Q: What does HSE give for pyrochlore Lu<sub>2</sub>Mn<sub>2</sub>O<sub>7</sub> (4 GPa)?
A: The net spin moment is 0.5 μB per atom.
When Lu2Mn2O7 (Fd-3m) at ambient pressure is measured, the saturation moment per atom is 0.4727 μB (powder, 5 K, magnetization versus field).

Q: What does r²SCAN give for YCoGa<sub>5</sub> in #123 ((001) in-plane biaxial strain of +2.25%, no out-of-plane cell relaxation)?
A: The average distance from each atom to its closest neighbor is 2.634 Å, the d<sub>min</sub>(Y–first shell) is 3.006 Å and the distance from yttrium to the furthest atom in its first coordination sphere is 3.025 Å.

Task: estimate the GGA-PBEsol result for Hf6SnSi in Pm-3.
Answer: wavenumber of the lowest-lying optical phonon at the Brillouin zone centre (negative if imaginary) 64.49 cm-1

Task: estimate the PET-OMat-S (machine-learned potential) result for Al<sub>3</sub>PAs<sub>2</sub> in #119 (remark: without LO-TO splitting).
Answer: maximum zone-center phonon frequency (no LO-TO splitting) 419 cm-1

Q: What does r²SCAN give for Sc<sub>2</sub>FeGa<sub>4</sub>Ge<sub>2</sub> in #139?
A: The D<sub>calc</sub> is 6.174 g cm⁻³, the average distance from each atom to its closest neighbor is 2.557 Å, the lattice parameter a is 4.044 Å, the cell parameter along the c axis is 18.75 Å and the average Ga-site bond length (11 nearest neighbors) is 2.749 Å.

Q: What does MS1 give for Fe3Si in Fm-3m (spins ferromagnetic)?
A: The enthalpy of formation is -0.3 eV per atom.
As measured, Fe3Si (Fm-3m) has a formation enthalpy of -94.1 kJ/mol (298 K).

Q: What does GGA-PBEsol give for Ta<sub>2</sub>Nb<sub>5</sub> in #139 ((001) biaxial strain, ε = -2%)?
A: The electronic density of states near the Fermi level (within about 0.2 eV) is 1.417 states/eV per atom, the E(ε) − E(0) is 12.04 meV atom⁻¹ and the average in-plane stress (tensile positive) is -5.430 GPa.

Q: What does rev-vdW-DF2 give for ZrS<sub>2</sub>I<sub>2</sub> in #2 ((001) biaxial strain, ε = +0.5%)?
A: The atomic volume is 31 Å3/atom.

Task: estimate the MACE-MPA-0 (machine-learned potential) result for Nb<sub>2</sub>VMo in #123.
Answer: atomic volume 16 Å3/atom

Q: What does r²SCAN give for NbWB<sub>2</sub> in #1 (ordered, space group P1, 55% unlike pairs)?
A: The theoretical bandgap energy is 0.0 eV.

Task: estimate the EAM (force field) result for Ta<sub>2</sub>WCo<sub>9</sub> in #160.
Answer: atomic volume 12 Å3/atom

Task: estimate the PET-OMat-S (machine-learned potential) result for TaWN2 in P-6m2 (-3.6% biaxial strain in the (0001) plane) (remark: without LO-TO splitting).
Answer: maximum zone-center phonon frequency (no LO-TO splitting) 465 cm-1